Experimentally, unstrained Ag2ZnSiO4 (Pc) has a volume of 12.98 Å³/atom (diffraction).
Q: What does PET-MAD-S 1.6 (machine-learned potential) give for Ag2ZnSiO4 in Pc, No. 7 (+1% axial strain in the [001] direction)?
A: The cell volume per atom is 13 Å3/atom.

Q: What does PBEsol give for NaCl2 in C2/m, No. 12?
A: The cell volume per atom is 25 Å3/atom.

Task: estimate the r2SCAN result for Na2HgTe2 in P21/m, No. 11.
Answer: cell volume per atom 29 Å3/atom

When unstrained ZnTe (F-43m) is measured, the volume is 28.08 Å³/atom (diffraction).
Task: estimate the PET-MAD-S 1.6 (machine-learned potential) result for ZnTe in P6422 (-2.4% uniaxial strain along [1-100]).
Answer: cell volume per atom 26 Å3/atom

Task: estimate the PET-MAD-S 1.6 (machine-learned potential) result for Sc4Ga2N in I4/mmm, No. 139.
Answer: cell volume per atom 19 Å3/atom

Q: What does PET-OMat-S+D3(BJ) (machine-learned potential) give for KMg3ZnPAs2 in Pmm2, No. 25?
A: The cell volume per atom is 23 Å3/atom.

Q: What does Stillinger-Weber (force field) give for HgZn2CdSSe3 in Cm, No. 8 (under biaxial strain of -0.75% in the (001) plane)?
A: The cell volume per atom is 24 Å3/atom.

In the lab, CrN (Fm-3m) shows a volume of 8.92 Å³/atom (diffraction).
Q: What does optB88-vdW give for chromium nitride (CrN) in P-62m, No. 189?
A: The cell volume per atom is 9 Å3/atom.